Simulation summary

Task: estimate the DFT-PBE result for CaC2-type barium peroxide.
Answer: calculated minimum direct band gap 2.312 eV

Q: What does HSE06@PBE give for La₃TaO₇ in Cmmm (biaxially strained by +1% in the (001) plane, cell otherwise fixed)?
A: The calculated minimum direct band gap is 5.492 eV.
In the lab, unstrained La3TaO7 (orthorhombic weberite, Cmcm) shows a band gap of 4.6 eV.

Task: estimate the PBE0@PBE result for ordered Ga₀.₇₅Al₀.₂₅N in P3m1 (uniaxial strain ∥ [0001]: +1.6%).
Answer: calculated minimum direct band gap 4.155 eV
When Ga0.75Al0.25N (alloy, P63mc) is measured, the band gap is 3.95 eV (film, 106 nm, 300 K, spectroscopic ellipsometry).

Q: What does HSE06@PBE give for ordered In₀.₈Ga₀.₂P in Imm2 (uniaxial strain ∥ [001]: -1.2%)?
A: The calculated minimum direct band gap is 1.416 eV.
Experimentally, unstrained In0.8Ga0.2P (alloy, F-43m) has a band gap of 1.54 eV (single crystal, 300 K, direct, absorption).

Task: estimate the PBE+D3 result for ordered Mg₀.₅Zn₀.₅O in Pm.
Answer: calculated minimum direct band gap 1.862 eV
Experiment gives Mg0.5Zn0.5O (alloy, P63mc) a band gap of 4.5 eV (film).

Task: estimate the HSE06@PBE result for a nanosheet of ordered InSe₀.₇₅S₀.₂₅.
Answer: calculated minimum direct band gap 2.352 eV

Task: estimate the DFT-PBEsol result for KPtS₆I in P312 (remark: doubtful: the gap is so narrow that the bands may be crossed or inverted).
Answer: calculated minimum direct band gap 0.190 eV

Task: estimate the DFT-HSE06 result for Pd₂TeSeS₂ in Pc (uniaxial strain ∥ [001]: +3.6%).
Answer: calculated minimum direct band gap 1.832 eV

Q: What does GW (G0W0 from LDA) give for aluminum arsenide ((001) in-plane biaxial strain of -1.5%)?
A: The calculated minimum direct band gap is 2.385 eV.
When unstrained AlAs (F-43m) is measured, the smallest direct gap is 3.0 eV (298 K).

Task: estimate the HSE06@PBE result for NaSr₂O₆I in Fm-3m.
Answer: calculated minimum direct band gap 4.422 eV

Q: What does HSE06@PBE give for cesium aluminate in Fd-3m ((001) in-plane biaxial strain of -1%)?
A: The calculated minimum direct band gap is 6.265 eV.

Q: What does HSE06@PBE give for ordered Sn₀.₅Ge₀.₅O₂ in P2₁/c?
A: The calculated minimum direct band gap is 2.848 eV.

Q: What does DFT-PBEsol give for Sr₂TiZrO₆ in P4/mmm (in the unit cell of Sr₂HfZrO₆)?
A: The calculated minimum direct band gap is 1.997 eV.

Task: estimate the PBE+D3(BJ) result for In2PBr in Pmn21 (+3% uniaxial strain along [100], other dimensions held).
Answer: calculated minimum direct band gap 0.787 eV

Q: What does DFT-PBE give for Al₂InN₃ in P-3m1?
A: The calculated minimum direct band gap is 2.662 eV.

Task: estimate the DFT-PBE result for Li2PNO2 in Cmc21.
Answer: calculated minimum direct band gap 5.926 eV